rhombohedral MgZnO2 (No. 166), -2.4% (0001) biaxial strain by rigid-ion Morse (force field) -> atomic volume 9 Å3/atom
cubic V (No. 229), at 2.5 GPa by GGA-PBEsol -> atomic volume 13 Å3/atom; vs measured: V (Im-3m) at ambient pressure: volume 13.86 Å³/atom (diffraction)
monoclinic LiSbSe2 (No. 8) by LDA -> atomic volume 22 Å3/atom
orthorhombic WMo2N3 (No. 36), +0.75% (001) biaxial strain by r²SCAN -> atomic volume 10 Å3/atom
tetragonal ZrCo4Al8 (No. 139) by SevenNet-0 (machine-learned potential) -> atomic volume 14 Å3/atom
hexagonal Ta2MoN3 (No. 174) by MACE-MPA-0 (machine-learned potential) -> atomic volume 11 Å3/atom
monoclinic HfTiSi2 (No. 11), uniaxial [001] strain of -2.4% by GGA-PBEsol -> atomic volume 16 Å3/atom
Al4N3P (P3m1) by r2SCAN+rVV10 (remark: doubtful: the cell may not be fully relaxed) -> atomic volume 18 Å3/atom